Simulation summary

GGA-PBE gives GeMn₂O₄ in Fd3̄m, cubic (remark: not the ground state) a net magnetic moment of 1.41 μB per atom. r²SCAN gives LiMn₃Co₄O₁₂ in Im3̄, cubic a largest spin moment on one atom of 3.770 μB. r²SCAN predicts that Ag₆PbO₅ in I4mm, tetragonal (remark: doubtful: it relaxed to a cell whose proportions differ from the given one's by over 8%) has a density of states within about 0.4 eV of the Fermi level of 0.166 states/eV per atom. PET-MAD-S 1.6 (machine-learned potential) predicts that YLuO3 in P3m1 (+1% biaxial strain in the (11-20) plane) has an energy relative to the unstrained cell of 1.642 meV/atom and a mean in-plane stress, positive in tension of 1.987 GPa. MACE-MPA-0 (machine-learned potential) predicts that Hf5N5O2 in C2/m (-1% uniaxial strain along [010]) has an energy relative to the unstrained cell of 1.501 meV/atom and a uniaxial stress, positive in tension of -4.166 GPa. GFN1-xTB (tight binding) gives Al₄PAs₃ in P4̄3m, cubic (remark: without LO-TO splitting) a highest zone-center phonon frequency of 387 cm⁻¹. SevenNet-l3i5 (machine-learned potential) gives Ba₂SrHf₃O₉ in P3̄m1, trigonal a volume of 14.6 Å³ per atom. GGA-PBE predicts that Sr5Sb3O12 in P-1 has a density of states within about 0.4 eV of the Fermi level of 0.096 states/eV per atom. Experimentally, AuO2F6 (P-1) has a = 4.935, b = 4.98, c = 5.013 Å (single crystal, 151 K, single-crystal X-ray diffraction, on the paper's own axes). r²SCAN+D3(BJ) gives AuO2F6 in P-1 a lattice constant a of 4.721 Å, a lattice constant b of 4.963 Å, a lattice constant c of 5.074 Å, a density of 5.053 g/cm³, a mean distance to the nearest neighbour of 1.751 Å and a shortest distance from O to its first shell of neighbours of 1.165 Å. LDA gives Ta₆VC₇ in Immm, orthorhombic a density of states within about 0.4 eV of the Fermi level of 0.381 states/eV per atom. GGA-PBEsol predicts that Ti₃Nb₃Al₂C₄ in P3̄m1, trigonal (+2% equibiaxial strain in (0001)) has a density of states within about 0.4 eV of the Fermi level of 0.330 states/eV per atom, an energy relative to the unstrained cell of 12.83 meV/atom and a mean in-plane stress, positive in tension of 7.915 GPa. r²SCAN predicts that In₂GaAlO₆ in P6̄m2, hexagonal has a bulk modulus of 203 GPa. PET-OMat-S (machine-learned potential) gives Mg2Pb in Fm-3m (-1.5% uniaxial strain along [001]) a lowest optical phonon at the zone centre (negative if imaginary) of 162.8 cm⁻¹. GW (G0W0 from PBEsol) predicts that GeC in P6₃mc, hexagonal (cell parameters taken from SiC) has a calculated band gap of 3.06 eV. GGA-PBEsol predicts that Ge₂CO₆ in C222, orthorhombic has a lattice constant a of 5.036 Å, a lattice constant b of 8.509 Å, a lattice constant c of 5.497 Å, a density of 3.571 g/cm³ and a mean distance to the nearest neighbour of 1.541 Å. GGA-PBEsol predicts that double perovskite Sr₂MgWO₆ in I4/m, tetragonal (20 GPa) (remark: doubtful) has a mean electron effective mass of 1.05 electron masses. LDA gives MgTiAgTl in F4̄3m, cubic a volume of 18.0 Å³ per atom. GGA-PBE gives SnSiO₄ in C222₁, orthorhombic (under uniaxial strain of +2.4% in the [100] direction, other dimensions fixed) a static dielectric constant of 5.3. Stillinger-Weber (force field) predicts that Zn₂SeTe in R3m, rhombohedral (+1.2% equibiaxial strain in (0001)) has an energy relative to the unstrained cell of 3.357 meV/atom and a mean in-plane stress, positive in tension of 1.663 GPa. GGA-PBEsol predicts that SrMnBi₂ in I4̄m2, tetragonal (uniaxial strain ∥ [110]: +2.25%) has a mean transverse strain of -0.602 %. Experimentally, PtTe (P63/mmc) has a = 4.14, c = 5.46 Å (NiAs type (B8)). GGA-PBEsol gives PtTe in P6₃/mmc, hexagonal a density of 12.52 g/cm³, a mean distance to the nearest neighbour of 2.787 Å, a lattice constant a of 4.224 Å, a lattice constant c of 5.540 Å and a mean distance from the Pt site to its 8 nearest neighbours of 2.796 Å. MACE-MPA-0 (machine-learned potential) gives Cu₂InAlO₄ in P3̄m1, trigonal (under uniaxial strain of -1.5% in the [0001] direction, other dimensions fixed) an energy relative to the unstrained cell of 3.421 meV/atom and a uniaxial stress, positive in tension of -6.103 GPa. revPBE gives BaPbTiSnO₆ in Ama2, orthorhombic (remark: doubtful: it includes the strain energy of another functional's geometry) an energy relative to the Imm2 order of -0.339 meV/atom. GGA-PBEsol gives BaSrSnZrO₆ in F4̄3m, cubic a density of 6.261 g/cm³, a mean distance to the nearest neighbour of 2.231 Å, a lattice constant a of 8.258 Å and a mean distance from the Sn site to its 6 nearest neighbours of 2.057 Å. MACE-MPA-0 (machine-learned potential) gives Ti₆MgAlC₂ in P4/mmm, tetragonal a shear modulus (Hill average) of 77.26 GPa, a Young's modulus (Hill average) of 194.0 GPa, an elastic constant C11 of 239.1 GPa, an elastic constant C12 of 79.36 GPa, an elastic constant C13 of 78.51 GPa and an elastic constant C33 of 239.3 GPa. PBE+D3(BJ) predicts that Sc₂Bi₂AsCl in P3m1, trigonal has a formation energy of -0.64 eV per atom. PET-MAD-S 1.6+D3(BJ) (machine-learned potential) predicts that SnGeSSe3 in P3m1 has a formation energy of -0.30 eV per atom. GFN1-xTB (tight binding) predicts that GeSi₇ in Pm, monoclinic (applied [010]–[100] shear of +1.5%) has a calculated band gap of 0.32 eV. RPBE predicts that RuCuAl in F4̄3m, cubic (+3% biaxial strain in (111), no Poisson relaxation) has an energy relative to the unstrained cell of 19.72 meV/atom. PET-OMat-S (machine-learned potential) gives TaRuC2 in P4/mmm a shear modulus (Hill average) of 99.82 GPa, a Young's modulus (Hill average) of 269.6 GPa, an elastic constant C11 of 438.2 GPa, an elastic constant C12 of 330.9 GPa, an elastic constant C13 of 154.7 GPa and an elastic constant C33 of 553.5 GPa. GGA-PBEsol predicts that PdCdInZn in P4mm, tetragonal has a density of states within about 0.2 eV of the Fermi level of 0.269 states/eV per atom and a mean Fermi velocity of 9.867 10⁵ m/s. GGA-PBEsol gives Mg₂SbBr in P6̄m2, hexagonal (remark: doubtful: the gap is so narrow that the bands may be inverted) a hole mass (harmonic mean over directions) of 0.402 m_e.